Computed values

Within SevenNet-0 (machine-learned potential), rhombohedral Ni₃Fe (R-3m, No. 166) is found to have a V/N of 10.9 Å³ per atom. Experiment gives Ni3Fe (Pm-3m) a volume of 11.14 Å³/atom (diffraction).

tetragonal BaPdF₄ (I4/mcm, No. 140) was studied in GGA-PBEsol, where its computed minimum direct band gap equals 1.219 eV.